First-principles data

* monoclinic B3 In1 N2 P2 (space group Cm, #8): rev-vdW-DF2 volume 11.3 Å³/atom
* orthorhombic ordered In0.5Al0.5As0.25P0.25Sb0.5 (space group Pmm2, #25), uniaxial strain ε = -4.5% along [100]: GGA-PBE volume 28.2 Å³/atom
* orthorhombic Ag2 Au1 Co1 (space group Pmm2, #25): GGA-PBE volume 16.3 Å³/atom
* trigonal ordered Ga0.5Al0.5Sb (space group P3m1, #156), uniaxial strain ε = +1.5% along [11-20]: PET-MAD-S 1.6 (machine-learned potential) volume 29.5 Å³/atom
* tetragonal Al1 Ga2 La1 S6 (space group P4/mmm, #123): GGA-PBEsol volume 20.9 Å³/atom
* orthorhombic O2 Si1 (space group C2221, #20), +1% (001) biaxial strain: r2SCAN meta-GGA volume 15.3 Å³/atom; vs measured: unstrained O2 Si1 (C2221): volume 15.08 Å³/atom (diffraction)
* hexagonal ordered Si0.5Ge0.5 (space group P-6m2, #187), uniaxial strain ε = +0.8% along [11-20]: Tersoff (force field) volume 21.4 Å³/atom
* 3R-MoSe2 (space group R3m), -0.75% biaxial strain in the (0001) plane: rev-vdW-DF2 volume 20.9 Å³/atom
* trigonal Ce1 O3 Sr1 (space group P3m1, #156), -3% (0001) biaxial strain: GGA-PBE volume 15.2 Å³/atom
* tetragonal Al5 Co1 W2 (space group P4/mmm, #123), uniaxial strain ε = +1% along [100]: EAM (force field) volume 16.1 Å³/atom
* trigonal Bi3 Ge1 Sb1 Se7 (space group P3m1, #156): rev-vdW-DF2 volume 27.4 Å³/atom
* Cu3Mn (space group Pmmm): GGA-PBEsol (remark: not the ground state) volume 11.9 Å³/atom